HSE06@PBE gives the (100) facet of orthorhombic SiO2 (Pna21) (5.1 Å thick) an ionisation energy of 9.76 eV. When SiO2 (amorphous) is measured, the ionisation energy is 9.4 eV.
DFT (PBE) predicts that the (11-20) facet of rhombohedral In3Ga2As3Sb2 (R3m) (6.6 Å thick) has an ionisation energy of 4.83 eV.
r2SCAN meta-GGA predicts that the (11-20) surface of wurtzite CdS (P63mc) (12.6 Å film) has an ionisation energy of 6.34 eV. When CdS (P63mc) is measured, the ionisation energy is 7.26 eV (photoemission).
DFT (PBEsol) predicts that the (010) facet of monoclinic BiSbSTe2 (Cm) (8.4 Å thick) has an ionisation energy of 4.66 eV.
DFT (PBE) predicts that an ultrathin sheet of monoclinic WMoS3Se (Cm) (2L) (remark: doubtful) has an ionisation energy of 5.51 eV.
DFT (PBE) predicts that an ultrathin sheet of monoclinic W2S3Se (Cm) (3L) (remark: doubtful) has an ionisation energy of 5.52 eV.
DFT-LDA gives an ultrathin sheet of monoclinic HfSSe (P2/m) (layer count 1) an ionisation energy of 5.91 eV.
r2SCAN meta-GGA predicts that the (100) surface of Pb2Be2MgS5 (C2/m) (6.4 Å film) has an ionisation energy of 5.57 eV.
DFT-LDA gives an ultrathin sheet of rhombohedral HfNI (R-3m) (2L) an ionisation energy of 5.18 eV.
DFT-LDA predicts that an ultrathin sheet of CdI2-type HfS2 (4L) has an ionisation energy of 6.23 eV.
AM05 gives the (11-20) facet of ilmenite-type LiTaO3 (7.9 Å thick) an ionisation energy of 6.88 eV.
DFT (PBEsol) gives the (100) surface of HfO2 (P42/nmc) (12.4 Å film) an ionisation energy of 5.44 eV.
DFT-LDA predicts that an ultrathin sheet of alpha-SnSe (Pnma) (layer count 1) has an ionisation energy of 4.70 eV. Experiment gives SnSe (orthorhombic (GeS-type, Pnma)) an ionisation energy of 4.92 eV ((100) face, XPS secondary cut-off).
RPBE gives the (11-20) facet of rhombohedral CuGaPCl (R3m) (5.8 Å thick) an ionisation energy of 5.42 eV.
PBE+D4 predicts that the (0001) facet of hexagonal Ga2Se3 (P6122) (16.0 Å thick) has an ionisation energy of 5.77 eV.
WC gives the (100) facet of monoclinic MgGeO3 (C2/m) (21.3 Å thick) an ionisation energy of 6.48 eV.
PBE+D3(BJ) gives a neutral Pb monovacancy in a sheet of Sn3PbO4 (calculated in a cell of 32 atoms) (remark: doubtful) an ionisation energy of 5.04 eV.
DFT (PBE) predicts that the (11-20) facet of trigonal SnGe2 (P3m1) (H-passivated thin film, t = 8.5 Å) has an ionisation energy of 4.45 eV.
HSE06@PBE predicts that an ultrathin sheet of monoclinic WMoS2Se2 (Pm) (layer count 1) (remark: doubtful) has an ionisation energy of 6.03 eV.
r2SCAN meta-GGA predicts that an ultrathin sheet of GaS has an ionisation energy of 6.55 eV.
PBE0@PBE predicts that a neutral Te monovacancy (next to 3 Ge and 3 Sb) in a sheet of GeSb2Te4 (calculated in a cell of 28 atoms) (remark: doubtful) has an ionisation energy of 5.69 eV.
DFT (PBE) predicts that an ultrathin sheet of WMoTe2Se2 has an ionisation energy of 4.84 eV.
DFT-LDA gives the (110) facet of cubic K3Sb (17.4 Å thick) an ionisation energy of 2.91 eV. Measurements on K3Sb (phase not stated) find an ionisation energy of 2.6 eV (film, photoelectric threshold energy, photoemission threshold).
DFT (PBEsol) gives the (11-20) facet of KO3Cl phase II (R3m) (14.3 Å thick) an ionisation energy of 6.41 eV.